orthorhombic Ca2MgSbAs (Cmc2_1, no. 36) by HSE06 → calculated least direct gap 1.78 eV, calculated band gap with spin-orbit coupling 1.50 eV, calculated least direct gap with spin-orbit coupling 1.65 eV
monoclinic Na2LiGdI6 (C2, no. 5) by HSE06 → calculated least direct gap 4.04 eV, calculated band gap with spin-orbit coupling 3.46 eV
monoclinic BaCu2F8 (C2, no. 5) by HSE06 → calculated least direct gap 3.55 eV, calculated band gap with spin-orbit coupling 3.41 eV
triclinic C10H8O4N6 (P-1, no. 2) by HSE06 → calculated least direct gap 3.71 eV, calculated band gap with spin-orbit coupling 3.71 eV
orthorhombic MgAl4S7 (Pmn2_1, no. 31) by r2SCAN → calculated least direct gap 3.59 eV
Cu3Ga3SiSe8 (P-4) by HSE06 → calculated least direct gap 1.98 eV, calculated band gap with spin-orbit coupling 1.94 eV
CaSn2Se3 (P-3m1) by HSE06 → calculated least direct gap 0.66 eV, calculated band gap with spin-orbit coupling 0.60 eV, calculated least direct gap with spin-orbit coupling 0.60 eV
rhombohedral Rb2CeZn3F12 (R-3m, no. 166) by HSE06 → calculated least direct gap 2.44 eV, calculated band gap with spin-orbit coupling 2.31 eV, calculated least direct gap with spin-orbit coupling 2.31 eV
trigonal Tl3Cu2ZnF9 (P-3m1, no. 164) by HSE06 → calculated least direct gap 2.52 eV
monoclinic Pt2O2F3 (C2/c, no. 15) by HSE06 → calculated least direct gap 0.66 eV
hexagonal Cs2Pd3S4 (P6_3/mmc, no. 194) by HSE06 → calculated least direct gap 2.53 eV, calculated band gap with spin-orbit coupling 2.33 eV
rhombohedral TbH2I (R-3m, no. 166) by HSE06 (remark: 4f levels left out) → calculated least direct gap 2.66 eV, calculated band gap with spin-orbit coupling 2.25 eV, calculated least direct gap with spin-orbit coupling 2.59 eV
monoclinic silver plumbite (Ag2PbO2) (C2/c, no. 15) by HSE06 → calculated least direct gap 2.65 eV, calculated band gap with spin-orbit coupling 2.18 eV, calculated least direct gap with spin-orbit coupling 2.57 eV
monoclinic La(SeO3)F (P2_1/c, no. 14) by HSE06 → calculated least direct gap 5.97 eV, calculated band gap with spin-orbit coupling 5.84 eV
trigonal FrPtIO6 (P312, no. 149) by HSE06 → calculated least direct gap 3.82 eV, calculated band gap with spin-orbit coupling 3.58 eV, calculated least direct gap with spin-orbit coupling 3.59 eV
trigonal NiRhIO6 (P-31c, no. 163) by HSE06 → calculated least direct gap 3.02 eV, calculated band gap with spin-orbit coupling 2.62 eV
triclinic manganese(III) phosphate (MnPO4) (P-1, no. 2) by HSE06 → calculated least direct gap 3.30 eV
monoclinic Sr2SmBiO6 (P2_1/c, no. 14) by HSE06 (remark: 4f levels left out) → calculated least direct gap 3.94 eV, calculated band gap with spin-orbit coupling 3.65 eV, calculated least direct gap with spin-orbit coupling 3.96 eV
orthorhombic Sr2Cu2CoAlO7 (Ima2, no. 46) by HSE06 → calculated least direct gap 3.31 eV
trigonal PbUZrO6 (P-31c, no. 163) by HSE06 → calculated least direct gap 3.07 eV, calculated band gap with spin-orbit coupling 2.89 eV, calculated least direct gap with spin-orbit coupling 2.89 eV
orthorhombic RuAsP (Pmn2_1, no. 31) by HSE06 → calculated least direct gap 1.68 eV, calculated band gap with spin-orbit coupling 0.99 eV; vs experimental value: RuAsP (phase not stated): band gap 0.8 eV
monoclinic Tl2OsO2F4 (C2/m, no. 12) by r2SCAN → calculated least direct gap 1.48 eV, calculated band gap with spin-orbit coupling 1.32 eV
trigonal NaCaCuF6 (P-31c, no. 163) by HSE06 → calculated least direct gap 4.29 eV
orthorhombic CuScSb2S5 (Cmc2_1, no. 36) by HSE06 → calculated least direct gap 1.59 eV, calculated band gap with spin-orbit coupling 1.54 eV, calculated least direct gap with spin-orbit coupling 1.56 eV
tetragonal lithium tetrachlorogallate (LiGaCl4) (I-4, no. 82) by r2SCAN+rVV10 → calculated least direct gap 5.26 eV
monoclinic Mg(VO)2(PO4)2 (C2/m, no. 12) by HSE06 → calculated least direct gap 3.78 eV
triclinic C15H10BrClO2S (P-1, no. 2) by HSE06 → calculated least direct gap 4.38 eV, calculated band gap with spin-orbit coupling 4.33 eV
monoclinic BiScS3 (P2_1/m, no. 11) by HSE06 → calculated least direct gap 2.07 eV, calculated band gap with spin-orbit coupling 1.40 eV, calculated least direct gap with spin-orbit coupling 1.72 eV
MgZnO2 (I-42d) by HSE06 → calculated least direct gap 3.75 eV, calculated band gap with spin-orbit coupling 3.75 eV; vs experimental value: MgZnO2 (alloy, P63mc): band gap 4.5 eV (film)
rhombohedral Li4FeH6 (R-3c, no. 167) by HSE06 → calculated least direct gap 3.87 eV, calculated band gap with spin-orbit coupling 3.84 eV
monoclinic Sr2SnBiAs (P2_1/m, no. 11) by HSE06 → calculated least direct gap 0.81 eV, calculated band gap with spin-orbit coupling 0.21 eV, calculated least direct gap with spin-orbit coupling 0.63 eV
monoclinic NaCe4N5 (C2/m, no. 12) by HSE06 → calculated least direct gap 0.37 eV